Simulation summary

Formula & Symmetry & System & Functional & Result & measured \\
\hline
Ga2Se2Te & I41md & [001] axis strained uniaxially by -3% & HSEsol & calculated E_g (direct) 2.721 eV; elastic strain energy 3.542 meV atom⁻¹; tension-positive uniaxial stress -1.287 GPa & - \\
GaAl2As3 & P63mc & - & r²SCAN & density ρ 4.220 g/cm3; mean nearest-neighbour distance 2.455 Å; length of lattice vector a 4.002 Å; c-axis lattice parameter 19.77 Å; mean distance between the arsenic site and the 4 closest atoms 2.458 Å & - \\
ZrTiO4 & Pmc21 & - & GGA-PBEsol & atomic volume 18 Å³/atom & - \\
Cs2ScAlTe4 & C2 & - & GGA-PBEsol & atomic volume 41 Å³/atom & - \\
Si2O3 & P21/c & - & GGA-PBEsol & heat of formation -2.1 eV/atom & - \\
Y2Zn2AsSbO2 & P4mm & - & GGA-PBEsol & electron band mass 1.11 m₀ & - \\
Mg2Y3Sc & P4/mmm & [100] axis strained uniaxially by +3% & PET-OMAD-S (machine-learned potential) & atomic volume 27 Å³/atom & - \\
CdZn3Se2Te2 & R3m & - & WC & atomic volume 27 Å³/atom & - \\
ScGaAlN3 & I4mm & pressure: 2.5 GPa & HSE & calculated electronic band gap 2.0 eV & - \\
SrRuZn & P-6m2 & - & HSE & heat of formation 0.3 eV/atom & - \\
GaP & P63/mmc & - & r²SCAN & atomic volume 17 Å³/atom & GaP (F-43m): volume 20.24 Å³/atom (diffraction) \\
ZrNi2In & P63/mmc & - & GGA-PBEsol & elastic stiffness coefficient c33 233.9 GPa; elastic stiffness coefficient c44 53.64 GPa; Hill-averaged Poisson ratio 0.329; v_L (polycrystal) 5.193 km/s; aggregate shear-wave velocity V_S 2.621 km/s; elastic Debye temperature θ_D 350.1 K & - \\